Calculated properties

YC2 (space group #12) was studied in r²SCAN, where its volume equals 13 Å³/atom. Experiment gives YC2 (I4/mmm) a volume of 13.95 Å³/atom (diffraction).

Within r²SCAN, Ta3B2 (space group #127) is found to have a volume of 13 Å³/atom.

Within r²SCAN, Ir2Ru4Ta3B6 (space group #1) is found to have a volume of 11 Å³/atom.

Within r²SCAN, PtMg2Sb (space group #225) is found to have a volume of 19 Å³/atom.

Within r²SCAN+rVV10, YCu2Si2 (space group I4/mmm) is found to have a volume of 15 Å³/atom.

AgLuSe2 (space group #160) was studied in r²SCAN+rVV10, where its volume equals 25 Å³/atom.

Within r²SCAN, Al2ScLuO6 (space group #157) (spin polarization neglected) is found to have a volume of 11 Å³/atom.

Nb2Te6I (space group #14) was studied in r²SCAN+rVV10, where its volume equals 31 Å³/atom.

KAuF4 (space group I4/mcm) was studied in r²SCAN, where its volume equals 17 Å³/atom. Measurements on it find a volume of 17.01 Å³/atom (diffraction).

Within optB86b-vdW, ordered WSe1.5S0.5 (space group #187) is found to have a volume of 20 Å³/atom.

Within r²SCAN, CsAlO2 (space group Fd-3m) is found to have a volume of 17 Å³/atom. Measurements on it find a volume of 16.60 Å³/atom (diffraction).

monoclinic Ga2Se3 was studied in optB86b-vdW, where its volume equals 25 Å³/atom. Measurements on it find a volume of 24.56 Å³/atom (diffraction).

Sc2CaP2 (space group #139) was studied in r²SCAN, where its volume equals 23 Å³/atom.

Within r²SCAN, MoO3 (space group #7) is found to have a volume of 14 Å³/atom. In experiments on MoO3 (Pnma), the volume is 12.69 Å³/atom (diffraction).

WTaN (space group #129) was studied in optB86b-vdW, where its volume equals 12 Å³/atom.

Hg2SrK (space group #123) was studied in r²SCAN, where its volume equals 34 Å³/atom.